First-principles data

compound  space group  case  observed  theory  remark  result
half-Heusler TiNiGe  -  at 12 GPa  -  LDA  doubtful  direction-averaged hole mass m_h (harmonic mean) 0.887 m_0
cubic barium chloride  #225  -  -  PBEsol  without LO-TO splitting  highest Γ-point phonon frequency 163 cm⁻¹
sphalerite (zinc(II) sulfide)  -  at 5 GPa  ZnS (F-43m) at ambient pressure: volume = 19.09 Å³/atom (diffraction)  Stillinger-Weber (force field)  -  volume per atom 19 Å³/atom
beryllium hydride  #136  -  BeH2 (Ibam): volume = 8.09 Å³/atom (diffraction)  PBEsol  -  volume per atom 6 Å³/atom
TlYS2  R-3m  -  -  WC  -  lowest optical phonon frequency at Γ (imaginary shown as negative) 57.78 cm⁻¹
Mg3InC  #221  -  -  PET-OMat-S (machine-learned potential)  -  volume per atom 18 Å³/atom
ordered InP0.5As0.5  #156  -  -  PBE  -  volume per atom 28 Å³/atom
AuIn2  Fm-3m  +3% biaxial strain in the (111) plane  unstrained AuIn2 (Fm-3m): volume = 22.91 Å³/atom (diffraction)  PET-MAD-S 1.6 (machine-learned potential)  -  volume per atom 24 Å³/atom
rock-salt CaSe  Fm-3m  +1.5% uniaxial strain along [001]  unstrained CaSe (NaCl type, Fm-3m): band gap = 3.85 eV (single crystal, 2 K, indirect, X conduction band to Γ valence band)  GLLB-SC  -  computed bandgap energy 4.0 eV
KLaS2  R-3m  +4.5% biaxial strain in the (0001) plane, other dimensions held  -  PET-OMAD-S (machine-learned potential)  -  energy difference ΔE with respect to the unstrained lattice 30.27 meV/atom; average in-plane normal stress (+ tensile, − compressive) 3.478 GPa
WRuN  #129  -  -  PBEsol  -  B_0 359 GPa
α-potassium hydrogen fluoride  #140  at 8 GPa  KHF2 (I4/mcm) at ambient pressure: density = 2.37 g/cm³; KHF2 (tetragonal, I4/mcm) at ambient pressure: a = 5.67, c = 6.81 Å  PBEsol  -  unit-cell parameter a 5.350 angstrom; unit-cell edge length c 6.240 angstrom; mass density 2.905 g/cc; mean nearest-neighbor separation 1.493 angstrom; shortest bond length from K to its first coordination sphere 2.566 angstrom; maximum distance from K to its first-shell neighbors 2.566 angstrom